Calculated properties

Ga4TeSe2S (Cm), (001)-plane biaxial strain: -1.2%
functional: rev-vdW-DF2
mean atomic volume: 23.8 Å³/atom

CsSn2PCl6 (P4/mmm)
functional: GGA-PBEsol
mean atomic volume: 30.5 Å³/atom

WMoS4 (P-6m2), (0001)-plane biaxial strain: +2%
functional: PBE+D3(BJ)
mean atomic volume: 17.9 Å³/atom

Sc3V3Bi2 (Amm2)
functional: GGA-PBE
remark: doubtful
mean atomic volume: 20.0 Å³/atom

L12 Pt3Ni (Pm-3m)
functional: GGA-PBE
mean atomic volume: 14.6 Å³/atom

ZrTi2Nb2N5 (R3m)
functional: PET-MAD-S 1.6 (machine-learned potential)
mean atomic volume: 10.6 Å³/atom

FePtNi2 (R-3m)
functional: PET-OMat-S (machine-learned potential)
mean atomic volume: 12.5 Å³/atom

W2TeO9 (P4/mmm)
functional: GGA-PBEsol
mean atomic volume: 13.7 Å³/atom

IrNiGeSi (P4mm)
functional: GGA-PBEsol
mean atomic volume: 13.2 Å³/atom

K5AgTe3 (P-62m)
functional: PET-MAD-S 1.6 (machine-learned potential)
mean atomic volume: 43.8 Å³/atom

Hg2TeS (Imma)
functional: PET-MAD-S 1.6 (machine-learned potential)
mean atomic volume: 38.8 Å³/atom

CuIn4 (C2/m)
functional: GGA-PBEsol
mean atomic volume: 22.4 Å³/atom

Sc2CN (R-3m)
functional: PET-OMat-S (machine-learned potential)
mean atomic volume: 12.2 Å³/atom

TaO2 (tantalum dioxide) (I4_1/amd)
functional: SevenNet-l3i5 (machine-learned potential)
mean atomic volume: 12.3 Å³/atom
measured: TaO2 (I41/a): volume = 11.31 Å³/atom (diffraction)

ZrGe2SiO8 (Cmmm)
functional: rigid-ion Morse (force field)
mean atomic volume: 10.0 Å³/atom

AuAlTeSe (Pmm2), at p = 4 GPa
functional: r²SCAN+D3(BJ)
mean atomic volume: 22.4 Å³/atom

CdFeOS (R3m), [0001] axis strained uniaxially by -1%
functional: PET-OMat-S (machine-learned potential)
remark: doubtful: it relaxed to a cell whose proportions differ from the given one's by over 8%
mean atomic volume: 15.3 Å³/atom

Cd3Se3O10 (P2_1), (010)-plane biaxial strain: -4.5%
functional: GGA-PBEsol
mean atomic volume: 13.6 Å³/atom
measured: unstrained Cd3Se3O10 (P21): volume = 14.24 Å³/atom (293 K, diffraction)

hexagonal molybdenum phosphide, at p = 2.5 GPa
functional: GGA-PBEsol
mean atomic volume: 14.0 Å³/atom
measured: MoP (P-6m2) at ambient pressure: volume = 14.35 Å³/atom (diffraction)

TaMo2N3 (P-3m1), (10-10)-plane biaxial strain: +0.75%
functional: GGA-PBEsol
mean atomic volume: 10.2 Å³/atom

KCoF3 (P4/mmm), -2% uniaxial strain along [100]
functional: SevenNet-l3i5 (machine-learned potential)
mean atomic volume: 13.6 Å³/atom
measured: unstrained KCoF3 (Pm-3m): volume = 13.49 Å³/atom (diffraction)

Mg4Zn3O7 (R-3m), R-3m atomic arrangement with 43% mixed pairs
functional: rigid-ion Morse (force field)
mean atomic volume: 9.3 Å³/atom

TaSi5C5Sn (P3), +3% uniaxial strain along [11-20]
functional: PET-OMat-S (machine-learned potential)
mean atomic volume: 12.6 Å³/atom

zinc-blende GaAs (F-43m), +1.5% biaxial strain in the (001) plane
functional: Tersoff (force field)
mean atomic volume: 23.0 Å³/atom
measured: unstrained GaAs (F-43m): volume = 22.59 Å³/atom (diffraction)

PbWSe4 (P2/m)
functional: rev-vdW-DF2
mean atomic volume: 24.6 Å³/atom

KBiS2 (potassium bismuth sulfide) (R-3m)
functional: GGA-PBE
mean atomic volume: 27.9 Å³/atom
measured: volume = 27.18 Å³/atom (293 K, diffraction)

CdCl2 (cadmium(II) chloride) (P4_2/nmc)
functional: r²SCAN+D3(BJ)
mean atomic volume: 24.5 Å³/atom
measured: CdCl2 (R-3m): volume = 24.94 Å³/atom (diffraction)

SnSi2O6 (C222)
functional: GGA-PBE
mean atomic volume: 16.5 Å³/atom

calcite-type FeBO3 (R-3c), +0.8% uniaxial strain along [0001]
functional: GGA-PBEsol
remark: not the ground state
mean atomic volume: 9.0 Å³/atom
measured: unstrained FeBO3 (R-3c): volume = 8.95 Å³/atom (diffraction)

Co3NiSi4 (R3), at p = 6 GPa
functional: CHGNet 0.3.0 (machine-learned potential)
mean atomic volume: 10.7 Å³/atom

K2GeF6 (P-3m1)
functional: MACE-MPA-0+D3(BJ) (machine-learned potential)
mean atomic volume: 14.4 Å³/atom
measured: volume = 14.13 Å³/atom (diffraction)

GaVC2 (P3m1), [0001] axis strained uniaxially by +3%
functional: r²SCAN
remark: doubtful: it relaxed to a cell whose proportions differ from the given one's by over 8%
mean atomic volume: 12.2 Å³/atom